First-principles data

Within r²SCAN, RbFe2As2 [I4/mmm] is found to have a max. atomic moment of 2.96 μ_B and a μ0M of 0.00 T. Within HSE, orthorhombic RbH₂SI [Pmma] is found to have a computed electronic band gap of 4.82 eV. orthorhombic TiRuP [Pnma] (spin polarization neglected) was studied in r²SCAN, where its average volume per atom equals 13.7 Å^3/atom. galena (lead sulphide) was studied in HSE, where its computed min. direct gap equals 0.80 eV. When it is measured, the smallest direct gap is 0.41 eV (rocksalt, 300 K). BaNiO3-type barium titanium trisulfide was studied in r2SCAN+rVV10, where its computed electronic band gap equals 0.00 eV. Measurements on it find a band gap of 0.35 eV (lowest absorption edge in polarised infrared transmission). Within r²SCAN, monoclinic Si₄As₂S₁₁ [C2] is found to have an average volume per atom of 41.1 Å^3/atom. Within r2SCAN+D4, CON2S2 [P-1] is found to have a computed electronic band gap of 1.98 eV. rhombohedral CsBaCuC₄ [R3m] was studied in HSE, where its computed electronic band gap equals 4.18 eV. Within DD-r2SCANH with spin-orbit coupling, monoclinic thorium diphosphate [P2₁/m] is found to have a DD-r2SCANH minimum direct gap minus fundamental gap of 0.00 eV. Within rev-vdW-DF2, tetragonal Th₂AsP₂ [P4/nmm] is found to have a calculated density of 8.34 g/cm³, a decomposition energy (negative if stable) of 57 meV/atom and an electronic density of states at the Fermi level N(EF) of 0.48 per eV per atom. Lu3UN4 [I4/mmm] was studied in r²SCAN, where its bulk modulus B0 equals 180 GPa. Within r²SCAN, KSbF6 [Ccce] is found to have an ion-clamped dielectric constant (r²SCAN) of 1.89. cubic YThMn₄ [F4̄3m] was studied in r²SCAN, where its enthalpy of formation equals -0.05 eV/atom. monoclinic cadmium metaborate [C2/c] was studied in HSE, where its computed min. direct gap equals 5.70 eV. orthorhombic NiAsP [Pmn2₁] was studied in r²SCAN, where its computed electronic band gap equals 0.00 eV. monoclinic bismuth tetroxide [C2/c] was studied in HSE, where its computed min. direct gap equals 2.42 eV. Measurements on it find a band gap of 2.0 eV (powder). Within r2SCANh, monoclinic ordered Hf₀.₅Ti₀.₅O₂ [C2/c] is found to have a computed min. direct gap of 4.64 eV and a calculated density of 7.71 g/cm³. As measured, Hf0.5Ti0.5O2 (Pbcn) has a density of 7.21 g/cm³. orthorhombic Rb₅NaSe₃ [Amm2] was studied in r2SCAN+rVV10, where its enthalpy of formation equals -1.25 eV/atom. rhombohedral Li₃Ta₃Se₄S₂ [R3m] (metal: Li, role: anode) was studied in r²SCAN, where its average potential for lithium uptake down to 0.05 V equals 1.25 V, its gravimetric Li capacity (0.05 V lower cut-off) equals 256 mAh/g and its volumetric change when discharged against lithium to a 0.05 V cut-off equals 75 %. CaCdGe [P63mc] was studied in GGA-PBE, where its calculated density equals 5.22 g/cm³, its decomposition energy (negative if stable) equals 21 meV/atom, its crystal binding energy relative to isolated atoms equals 2.61 eV/atom and its electronic density of states at the Fermi level N(EF) equals 0.06 per eV per atom. tetragonal ErSF [P4/nmm] was studied in GGA-PBE, where its bulk modulus B0 equals 110 GPa. α-silver antimony disulfide [C2/c] was studied in r2SCAN+rVV10, where its average volume per atom equals 23.2 Å^3/atom. As measured, AgSbS2 (C2/c) has a volume of 23.17 Å³/atom (diffraction). Within r²SCAN, tetragonal BaMgAsF [P4/nmm] is found to have a calculated density of 4.57 g/cm³, a decomposition energy (negative if stable) of -32 meV/atom and a crystal binding energy relative to isolated atoms of 4.20 eV/atom. Within r²SCAN, cubic MnPdSn [F4̄3m] is found to have a magnetization M of 1.35 μB per atom.